DFT results

When FeVO4 (Cmcm) is measured, the volume is 11.86 Å³/atom (diffraction). Within r2SCAN+U+rVV10, CrVO4-type iron vanadate is found to have a cell volume per atom of 11.8 Å3/atom.
SrMg₂Cu₃As₃ (space group P4/nmm, no. 129) was studied in hybrid DFT (HSE06), where its cell volume per atom equals 18.6 Å3/atom.
Within DFT (r2SCAN), Li₂Mn₅Ga₅ (space group P3̄m1, no. 164) is found to have a cell volume per atom of 14.4 Å3/atom.
Ta3C2 (space group P63/mmc) was studied in DFT (r2SCAN), where its cell volume per atom equals 12.7 Å3/atom.
Within DFT (r2SCAN), ordered K₀.₅Na₀.₅Co₂As₂ (space group P4/mmm, no. 123) is found to have a cell volume per atom of 18.0 Å3/atom.
Pr₃CBr₅ (space group P1̄, no. 2) was studied in r2SCAN+rVV10, where its cell volume per atom equals 30.9 Å3/atom.
Within DFT (LDA), Nb₂FeCo₃ (space group R3̄m, no. 166) is found to have a cell volume per atom of 12.0 Å3/atom.
When AgHgSBr (Pmma) is measured, the volume is 26.49 Å³/atom (diffraction). Within DFT (r2SCAN), AgHgSBr (space group P2/m, no. 10) is found to have a cell volume per atom of 26.4 Å3/atom.